First-principles data

## RbC8 [Fddd]
BLYP results
energy of formation: -0.02 eV/atom
lab value: formation enthalpy = -47.8 kJ/mol

## β-Ga₂O₃
PBE results
lattice constant a: 12.455 Å
lattice constant b: 3.083 Å
lattice constant c: 5.877 Å
cell angle β: 103.70 degrees
lab value: a = 12.219, b = 3.04, c = 5.805 Å (monoclinic beta, ceramic, powder XRD, on the paper's own axes)

## FeTe₂O₅Br [P2₁/c]
PBE0 results
lattice constant a: 13.573 Å
lattice constant b: 6.622 Å
lattice constant c: 14.502 Å
cell angle β: 108.23 degrees

## EuKGeS₄ [P2₁]
r2SCAN results
energy of formation: -1.31 eV/atom

## Rb3Ta2AsS11 [Cc]
optB86b-vdW results
volume: 25.7 Å³/atom
lab value: volume = 25.67 Å³/atom (100 K, diffraction)

## L21 GaFeCo₂
rev-vdW-DF2 results
lattice constant a: 5.683 Å
lab value: a = 5.737 Å

## RbYTe₂O₆ [Pnma], structure from r2SCAN relaxation
an optimally tuned hybrid with spin-orbit coupling results
calculated least direct gap: 5.30 eV

## paraelectric SbSI
r2SCAN results
volume: 31.9 Å³/atom
lab value: volume = 29.49 Å³/atom (diffraction)

## hexagonal P4O10 [R3c]
vdW-DF-cx results
calculated least direct gap: 5.67 eV

## NaInSe2 [R-3m]
r2SCAN results
lattice constant a: 3.997 Å
lattice constant c: 20.880 Å
lab value: a = 3.972, c = 20.89 Å (powder, X-ray diffraction)

## PbFeO₄B [Pnma]
r2SCAN+rVV10 results
isotropic shear modulus: 37.1 GPa
isotropic Young's modulus: 95.7 GPa
isotropic Poisson's ratio: 0.289
elastic constant C11: 70.7 GPa
elastic constant C12: 41.3 GPa
elastic constant C13: 80.2 GPa

## Fe₄Bi₂O₉ [Pbam]
revTPSS results
lattice constant a: 7.938 Å
lattice constant b: 8.506 Å
lattice constant c: 6.010 Å
lab value: a = 7.976, b = 8.444, c = 6.006 Å (orthorhombic Pbam, 300 K, neutron powder diffraction, on the paper's own axes)

## BaZnF4 [Cmc21]
optB88-vdW results
calculated band gap: 4.72 eV

## Cr₂HgS₄ [Fd-3m]
r2SCAN+D4 results
net moment: 0.86 μB/atom
lab value: saturation moment per atom = 0.8571 μB (2 K, SQUID magnetometry)

## CaAlSiN3 [Cc]
r2SCANh results
calculated least direct gap: 4.62 eV
lab value: CaAlSiN3 (Cmc21): optical gap = 5.3 eV (powder, absorption edge, approximate, diffuse reflection)

## Heusler AlZrPd₂
revTPSS results
energy of formation: -0.80 eV/atom

## SnBa₂CsS₄Cl [P2₁/c]
r2SCAN results
lattice constant a: 10.039 Å
lattice constant b: 8.904 Å
lattice constant c: 12.676 Å
cell angle β: 90.87 degrees

## ScCl₃ [R-3]
revPBE+D3 results
lattice constant a: 6.321 Å
lattice constant c: 17.451 Å
lab value: a = 6.38, c = 17.78 Å (α-TiCl3 type, X-ray diffraction)

## WNa₂O₄ [Fd-3m]
r2SCANh results
lattice constant a: 9.073 Å
lab value: a = 9.13 Å (298 K, time-of-flight neutron powder diffraction)

## TlCl [Pm-3m], geometry from r2SCAN plus rVV10 nonlocal correlation
r2SCANh results
calculated least direct gap: 2.92 eV
lab value: smallest direct gap = 3.42 eV

## tetragonal SrC2 [I4/mmm], on the r2SCAN structure
AFQMC results
cohesive energy: 5.74 eV per atom

## 1T-ZrSe₂, geometry from r2SCAN plus rVV10 nonlocal correlation
PBEsol-1/2 results
calculated band gap: 1.41 eV
lab value: band gap = 1.18 eV

## hexagonal La₂O₂S [P-3m1]
r2SCAN results
lattice constant a: 4.068 Å
lattice constant c: 6.973 Å
lab value: a = 4.051, c = 6.943 Å (A-type rare earth oxide)

## rock-salt NaBr [Fm-3m]
r2SCAN results
elastic constant C33: 48.1 GPa
elastic constant C44: 10.8 GPa
elastic constant C66: 10.8 GPa
lab value: C44 = 9.98 GPa (cubic, single crystal, 300 K)